Task: estimate the HSE06@PBE result for GeSi₅N₈ (No. 6) (biaxial ε_∥ = +0.75%, (001) plane).
Answer: calculated energy band gap 5.30 eV

Task: estimate the GGA-PBEsol result for Pb₂HfTiO₆ (No. 107).
Answer: formation enthalpy -2.53 eV atom⁻¹

Task: estimate the GGA-PBE result for Cu₂InGaSe₄ (No. 82) (+1.5% biaxial strain in (110), no Poisson relaxation).
Answer: strain-induced change in total energy 4.045 meV atom⁻¹ and average in-plane stress (tensile positive) 1.868 GPa

Task: estimate the SevenNet-l3i5 (machine-learned potential) result for V₂CoNiSi₈ (No. 160) (remark: without LO-TO splitting).
Answer: highest optical phonon frequency at Γ 477 1/cm

Task: estimate the PET-OMat-S (machine-learned potential) result for BaBSiH (No. 156).
Answer: wavenumber of the lowest-lying optical phonon at the Brillouin zone centre (negative if imaginary) 171.0 1/cm

Q: What does RPBE give for zinc-blende InP (F-43m)?
A: The formation enthalpy is -0.23 eV atom⁻¹.
Experiment gives InP (F-43m) a formation enthalpy of -88.7 kJ/mol (298 K).

Q: What does revPBE give for RuCoH₃ (No. 63)?
A: The density of electronic states g(E) within roughly 0.2 eV on either side of the Fermi level is 0.704 states/eV per atom, the electron spin polarization in an energy window around E_F is -63.06 % and the max. atomic spin moment m_s is 1.482 μ_B.

Q: What does SevenNet-l3i5 (machine-learned potential) give for Pb3ZrTi2O9 (P4mm) (+2% uniaxial strain along [110])?
A: The average volume per atom is 14.2 Å³ per atom.

Task: estimate the r²SCAN result for α-LiBi (under 1 GPa pressure) (remark: doubtful; without LO-TO splitting).
Answer: highest optical phonon frequency at Γ 262 1/cm

Task: estimate the r²SCAN result for NaCl-type gallium(III) nitride (+1.6% [111] uniaxial strain).
Answer: hole conductivity effective mass (directional harmonic mean) 0.644 mₑ, strain-induced change in total energy 3.841 meV atom⁻¹ and uniaxial stress (tension positive) 8.219 GPa
Measurements on unstrained GaN (wurtzite, P63mc) find a hole mass of 0.8 m_e.

Q: What does MACE-MPA-0 (machine-learned potential) give for δ′-niobium mononitride?
A: The Θ_D (elastic) is 661.4 K.
As measured, NbN (hexagonal epsilon-NbN, P63/mmc) has a Debye temperature of 738 K (ceramic, 300 K, from elastic constants, ultrasonic interferometry).

Task: estimate the PBE0@PBE result for WMoSSe₃ (No. 156) (biaxial ε_∥ = -1%, (0001) plane).
Answer: calculated energy band gap 1.85 eV

Task: estimate the r2SCAN+D3(BJ) result for Pt₄SSe₄Te₃ (No. 8) (biaxial ε_∥ = +2.4%, (001) plane).
Answer: longest Pt bond length in the first coordination shell 2.677 angstrom and out-of-plane strain normal to (001) -0.648 %

Q: What does LDA give for silver(I) iodide-IV (remark: doubtful: it includes the strain energy of another functional's geometry)?
A: The total energy with respect to the P63mc structure is 5.61 meV atom⁻¹.

Q: What does GGA-PBE give for an ultrathin sheet of LaScGeI₂ (using the LaYGeI₂ cell parameters)?
A: The calculated lowest direct bandgap is 0.658 eV.

Task: estimate the SevenNet-0 (machine-learned potential) result for NiFe (No. 166) (+1.5% biaxial strain in (0001), no Poisson relaxation).
Answer: strain-induced change in total energy 6.389 meV atom⁻¹ and average in-plane stress (tensile positive) 5.783 GPa

Task: estimate the MACE-MPA-0 (machine-learned potential) result for In₃AlSb₃As (No. 6) (+3.6% [010] uniaxial strain, lateral dimensions fixed).
Answer: strain-induced change in total energy 8.895 meV atom⁻¹ and uniaxial stress (tension positive) 2.363 GPa

Q: What does GGA-PBE give for Co₂Ni₂Cu (No. 160) (+1.5% biaxial strain in (0001), no Poisson relaxation)?
A: The net magnetization is 0.87 Bohr magnetons per atom.

Q: What does r²SCAN give for Ge₂VSbTe₅ (No. 156) (biaxial ε_∥ = -0.8%, (0001) plane)?
A: The density of electronic states g(E) within roughly 0.2 eV on either side of the Fermi level is 0.391 states/eV per atom, the electron spin polarization in an energy window around E_F is 85.22 % and the max. atomic spin moment m_s is 2.309 μ_B.

Q: What does r²SCAN give for a sheet of MoS2 (+1.6% biaxial strain in its plane)?
A: The ionization potential is 6.00 eV.

Task: estimate the HSE06 result for an ultrathin sheet of zirconium diselenide.
Answer: calculated energy band gap 1.03 eV

Task: estimate the GGA-PBE result for Al₂AsP (No. 115) (-1.5% [110] uniaxial strain).
Answer: wavenumber of the lowest-lying optical phonon at the Brillouin zone centre (negative if imaginary) 119.4 1/cm and average ε_∞ 8.788

Q: What does r²SCAN give for SrBiO3 (P21/c) (+1.5% biaxial strain in the (001) plane)?
A: The lattice parameter along the a axis is 6.047 angstrom, the b lattice parameter is 6.232 angstrom, the lattice constant c is 10.38 angstrom, the density is 7.216 g/cm^3, the nearest-neighbor distance averaged over all atoms is 2.237 angstrom and the d_min(Bi–first shell) is 2.124 angstrom.
As measured, SrBiO3 (P21/c) has a = 5.948 Å (diffraction refinement in P21/n, on the paper's own axes).

Q: What does PET-OMAD-S (machine-learned potential) give for Ru₂Mo (No. 164)?
A: The average volume per atom is 14.2 Å³ per atom.

Q: What does r2SCAN+rVV10 give for VOS (No. 31)?
A: The density of electronic states g(E) within roughly 0.2 eV on either side of the Fermi level is 0.337 states/eV per atom, the electron spin polarization in an energy window around E_F is 86.43 % and the max. atomic spin moment m_s is 1.212 μ_B.

Q: What does WC give for an ultrathin sheet of ZrSnSe₄ (uniaxial Δa/a_0 = -1%, with a the shortest lattice vector)?
A: The density of electronic states g(E) within roughly 0.2 eV on either side of the Fermi level is 0.191 states/eV per atom.

Task: estimate the r²SCAN result for KFe₂As₂ (No. 139) (+1% [100] uniaxial strain, lateral dimensions fixed).
Answer: net magnetization 0.45 Bohr magnetons per atom

Task: estimate the GGA-PBEsol result for zinc germanium nitride (No. 156).
Answer: density 5.981 g/cm^3, nearest-neighbor distance averaged over all atoms 1.874 angstrom, lattice parameter along the a axis 3.172 angstrom, lattice constant c 5.289 angstrom and avg. NN distance at the Ge site (4 neighbors) 1.924 angstrom

Q: What does rev-vdW-DF2 give for Ag₂CoAl (No. 156) (under 2.5 GPa pressure)?
A: The density of electronic states g(E) within roughly 0.2 eV on either side of the Fermi level is 0.667 states/eV per atom, the electron spin polarization in an energy window around E_F is -31.56 % and the max. atomic spin moment m_s is 1.031 μ_B.

Q: What does PET-OMat-S (machine-learned potential) give for manganese aluminum (No. 221) ([110], [001] shear strain component = +1.5%)?
A: The strain-induced change in total energy is 1.017 meV atom⁻¹ and the shearing stress is 1.747 GPa.

Q: What does GFN1-xTB (tight binding) give for W₂Mo₂S₇Se (No. 156) (biaxial ε_∥ = -1.5%, (0001) plane)?
A: The average electron effective mass is 1.20 mₑ.

Q: What does GGA-PBEsol give for YSc2In3N6 (C2/m) (+1.5% biaxial strain in the (010) plane)?
A: The lattice parameter along the a axis is 14.54 angstrom, the b lattice parameter is 3.269 angstrom, the lattice constant c is 6.556 angstrom, the density is 6.664 g/cm^3, the nearest-neighbor distance averaged over all atoms is 2.282 angstrom and the d_min(Y–first shell) is 2.334 angstrom.